Simulation summary

crystal	symmetry	case	method	remark	result	experiment
B₂AlNP₂	Imm2, #44	-	DFT (PBEsol)	-	theoretical density 3.000 g/cm^3; ⟨d_NN⟩ 1.870 Å; length of lattice vector a 3.100 Å; unit-cell parameter b 3.223 Å; c 13.80 Å; average B-site bond length (4 nearest neighbors) 1.899 Å	-
Sc₂AlN₃	P3m1, #156	-	DFT (PBEsol)	-	bulk modulus K 159 GPa	-
α-Cr	-	-	DFT (LDA)	-	volume 10.9 Å³/atom	volume 11.99 Å³/atom (diffraction)
AlBN₂	R3m, #160	(0001)-plane biaxial strain: +1.6%	SevenNet-0 (machine-learned potential)	-	E_strained − E_unstrained 6.639 meV/atom; mean in-plane stress (negative in compression) 7.827 GPa	-
CdI2-type PdTe₂	-	at 3 GPa	DFT (PBE)	-	calculated energy gap 0.00 eV	PdTe2 (C6, P-3m1) at ambient pressure: band gap 0 eV (a metal, no gap)
IrRhAl₂	P4/mmm, #123	-	PET-OMAD-S (machine-learned potential)	-	volume 13.2 Å³/atom	-
AlBP₂	P3m1, #156	-	DFT (PBEsol)	without LO-TO splitting	top zone-centre optical mode 694 1/cm	-
alpha-Sn	-	ε_[110] = -0.8%, uniaxial	SCAN	-	DOS within ~0.2 eV of E_F 0.079 states/eV per atom	-
hexagonal close-packed Re	-	at 2 GPa	DFT (PBEsol)	-	DOS within ~0.2 eV of E_F 0.841 states/eV per atom; mean Fermi speed 5.577 10⁵ m/s; G_H 187.3 GPa; Young's modulus (Voigt–Reuss–Hill average) 487.8 GPa; C11 669.7 GPa; C12 312.9 GPa	Re (P63/mmc) at ambient pressure: shear modulus 180 GPa (polycrystal), Young's modulus 480 GPa; Re (hexagonal, P63/mmc) at ambient pressure: C11 644.5 GPa (single crystal, 293 K, ultrasonic), C12 277 GPa (single crystal, 293 K, ultrasonic)
AuCuGe₂	P3̄m1, #164	cell parameters taken from AuCuSn₂	DFT (PBEsol)	-	ρ_0λ within the basal plane 8.885 10⁻¹⁶ Ω m²; ρ × λ parallel to the c axis 12.22 10⁻¹⁶ Ω m²	-
zinc-blende ZnSe	-	at 0.5 GPa	DFT (PBEsol)	-	length of lattice vector a 5.616 Å; theoretical density 5.412 g/cm^3; ⟨d_NN⟩ 2.432 Å; minimum first-shell coordination distance d_min of Zn 2.432 Å; distance from zinc to the furthest atom in its first coordination sphere 2.432 Å; dilatation ΔV/V -0.720 %	ZnSe (cubic, F-43m) at ambient pressure: a = 5.668 Å (300 K), density 5.264 g/cm³ (single crystal, 300 K)
wurtzite AlN	P63mc	-2.25% uniaxial strain along [11-20]	hybrid DFT (HSE06)	-	calculated energy gap 5.71 eV	unstrained AlN (adamantine, P63mc): band gap 6.2 eV (300 K)
normal spinel MgAl₂O₄	-	(001)-plane biaxial strain: -1.5%	PBE0@PBE	-	calculated energy gap 7.91 eV	-
rhombohedral Sb	-	at 1 GPa	DFT (PBEsol)	-	dilatation ΔV/V -2.106 %	-
ZrVGe₂	P4/mmm, #123	-	DFT (LDA)	-	magnetic moment 0.00 Bohr magnetons per atom	-
ZnGeN2	R-3m	+1.2% biaxial strain in the (0001) plane	DFT (PBE)	-	calculated energy gap 0.72 eV	unstrained ZnGeN2 (Pna21): band gap 3.2 eV (powder, diffuse reflectance at room temperature)
MgCdTe₂	P4̄m2, #115	-	DFT (LDA)	-	m_h* (harmonic average over directions) 0.254 mₑ	-
ZrTaC₂	P6̄m2, #187	-	DFT (PBEsol)	doubtful	phonon contribution to the basal-plane electrical resistivity at 300 K 44.89 μΩ·cm	-
antifluorite Na₂O	-	-	PBE+D3(BJ)	-	calculated minimum direct band gap 2.143 eV	-
vacancy-ordered double perovskite Cs₂SnCl₆	Fm3̄m, #225	at 6 GPa	GLLB-SC	-	electron effective mass 0.41 mₑ	-
rock-salt PbTe	-	-	DFT (PBEsol)	-	isotropic aggregate V_P 3.124 km/s; polycrystalline transverse sound velocity 1.806 km/s; Debye temperature from elastic constants 185.3 K	longitudinal speed of sound 2910 m/s (rock-salt, ultrasonic), transverse speed of sound 1610 m/s (rock-salt, ultrasonic), Debye temperature 130 K (calorimetric)
Rb₄Br₃F	Pm3̄m, #221	-	DFT (PBEsol)	-	average high-frequency dielectric constant 2.446; directionally averaged long-wavelength refractive index 1.564; birefringence (n_e − n_o) 0.000	-
WIr₂Cu	P4/mmm, #123	-	DFT (PBEsol)	-	theoretical density 18.98 g/cm^3; ⟨d_NN⟩ 2.644 Å; length of lattice vector a 2.770 Å; c 7.203 Å; average Cu-site bond length (12 nearest neighbors) 2.675 Å	-
InAlN₂	R3̄m, #166	-	DFT (PBEsol)	-	C33 468.7 GPa; C44 121.8 GPa; Poisson's ratio (Hill) 0.238; isotropic aggregate V_P 7.652 km/s; polycrystalline transverse sound velocity 4.488 km/s; Debye temperature from elastic constants 677.9 K	-